Calculations on intermetallic LiIrAl2 (Fm-3m) with r²SCAN+rVV10 yield a calculated density of 7.82 g cm⁻³, an energy above the lowest-energy combination of other phases of -34 meV per atom, a cohesive energy of 4.93 eV atom⁻¹ and a D(E_F) of 0.37 per eV per atom.
Calculations on NbSb31O48 (P1) with r²SCANh (remark: the magnetic order is undecided) yield a largest atom-resolved magnetic moment of 0.72 μ_B and a magnetization of 0.02 T.
With r²SCAN+rVV10, we obtain for sodium magnesium gallium telluride (NaMg2GaTe4) (C2/m) a compression modulus of 21 GPa.
With r2SCAN, we obtain for lutetium indium fluoride (LuInF6) (R-3) an average volume per atom of 17 Å3/atom.
Calculations on SbSiN (Pca2_1) with r2SCAN yield a shear modulus μ of 22 GPa and a Young's modulus (Y) of 53 GPa.
Calculations on intermetallic RuIr2Zn9(10-10) (P-3m1) with r2SCAN yield a surface formation energy of 1.2 J/m2.
Calculations on quadruple perovskite NaCu3Ru4O12 with r2SCAN yield a calculated density of 6.69 g cm⁻³, an energy above the lowest-energy combination of other phases of -6 meV per atom, a cohesive energy of 4.73 eV atom⁻¹ and a D(E_F) of 0.25 per eV per atom.
With r²SCAN+rVV10, we obtain for the (10-14) surface of Sc5N4 (R-3m) a work function Φ of 2.9 eV.
Calculations on Mg12GeAs3N4 (Im-3m) with r2SCAN yield a formation energy per atom of -0.8 eV atom⁻¹.
With r²SCAN+rVV10, we obtain for the (0 0 1) surface plane of copper magnesium zinc telluride (CuMgZnTe3) (C2/m) a surface formation energy of 0.3 J/m2.
Calculations on lithium hafnium tungsten oxide (Li2HfWO6) (R3) with r²SCAN+U yield a shear modulus μ of 89 GPa and a Young's modulus (Y) of 217 GPa.
Calculations on Pt6SnTe (I4mm) with r2SCAN yield a calculated density of 16.67 g cm⁻³, an energy above the lowest-energy combination of other phases of 97 meV per atom, a cohesive energy of 5.15 eV atom⁻¹ and a D(E_F) of 0.72 per eV per atom.
Calculations on RaSmCdPSe2 (Cmcm) with r2SCAN yield a r2SCAN electronic dielectric constant of 7.23.
Calculations on copper tantalum oxide (CuTaO3) (R-3c) with r²SCAN+U yield an average volume per atom of 11 Å3/atom.
With r2SCAN, we obtain for intermetallic Zr2Fe3Ni(20-23) (P6_3/mmc) a surface formation energy of 2.4 J/m2.
In the lab, Cu2SiS3 (Cc) shows a band gap of 2.56 eV (powder). With HSE06, we obtain for monoclinic Cu2SiS3 a theoretical band gap of 2.5 eV.
Calculations on cadmium aluminum oxide (Cd5Al6O14) (Cmc2_1) with r2SCAN yield a calculated density of 5.07 g cm⁻³, an energy above the lowest-energy combination of other phases of 44 meV per atom and a cohesive energy of 5.11 eV atom⁻¹.
Calculations on Ba2LuBO2N2 (C2/m) with HSEsol yield a theoretical smallest direct band-gap energy E_g,dir of 4.04 eV, a theoretical band gap in the presence of spin-orbit coupling of 4.02 eV, a calculated density of 6.70 g cm⁻³ and an energy above the lowest-energy combination of other phases of 29 meV per atom.
With r2SCAN, we obtain for kesterite Cu2MgSnSe4 an average volume per atom of 24 Å3/atom.
Experiment gives In0.5Al0.5P (alloy, F-43m) a smallest direct gap of 2.61 eV (film, 6e+17 carriers per cm³, p-type cladding layer in laser structure, photoreflectance). Calculations on ordered In0.5Al0.5P (Pmc2_1) with r2SCAN yield a theoretical band gap of 2.0 eV.
With HSE06+D3, we obtain for (NH4)8IrO4(IO4)7 (P-4) an average volume per atom of 11 Å3/atom.
With r2SCAN, we obtain for full-Heusler YPd2Sn(3 3 1) a work function Φ of 3.3 eV.
Calculations on the (102) surface of LaZnPO (P4/nmm) with r²SCAN+rVV10 yield an ionisation energy of 3.9 eV.
When Mg2GeO4 (spinel, Fd-3m) is measured, the optical gap is 5.1 eV (film, spectroscopic ellipsometry). Calculations on spinel Mg2GeO4 with HSE06 yield a theoretical smallest direct band-gap energy E_g,dir of 5.19 eV.
Calculations on Cd3TeSe2 (I-4m2) with HSE06 yield a theoretical smallest direct band-gap energy E_g,dir of 1.36 eV and a theoretical band gap in the presence of spin-orbit coupling of 1.13 eV.
Calculations on Ca3Si8H (R-3m) with r2SCAN yield a magnetization M of 0.0 μB per atom.
With r²SCAN+rVV10, we obtain for sodium zinc arsenide (NaZnAs) (P4/nmm) a magnetization M of 0.0 μB per atom.
With r2SCAN, we obtain for iron cobalt antimonide (Fe4CoSb4) (I4/m) an average volume per atom of 19 Å3/atom.
Calculations on the (311) surface of ZrSn2 (Fddd) (slab: large) with r2SCAN yield an energy of hydrogen adsorption with the regularized-restored SCAN (r²SCAN) functional of -0.24 eV, an energy of nitrogen adsorption with the regularized-restored SCAN (r²SCAN) functional of -1.08 eV and a r²SCAN adsorption energy difference ΔE_H* − ΔE_N* of 0.84 eV.
With r2SCAN, we obtain for hafnium tin fluoride (HfSn3F12) (P-1) an E_ST(h⁺) of 1.70 eV and a self-trapped hole level depth of 3.45 eV.
With an optimally tuned hybrid (PBE-based), we obtain for Mg3SiTe (R-3m) a tuned fraction of short-range exact exchange of 19.8 % and a quadratic spread of the Wannier function used to tune the functional of 4.20 Å².
When CaSiO3 (wollastonite, P-1) is measured, the formation enthalpy is -1630 kJ/mol (298 K, derived from reaction equilibria, phase equilibrium experiments). With r2SCAN, we obtain for cubic CaSiO3 perovskite a formation energy per atom of -3.1 eV atom⁻¹.